Simulation summary

GFN1-xTB (tight binding) run on hexagonal InN, +3% equibiaxial strain in (0001) finished: volume = 18.0 Å³/atom [observed: unstrained InN (P63mc): volume = 15.39 Å³/atom (diffraction)]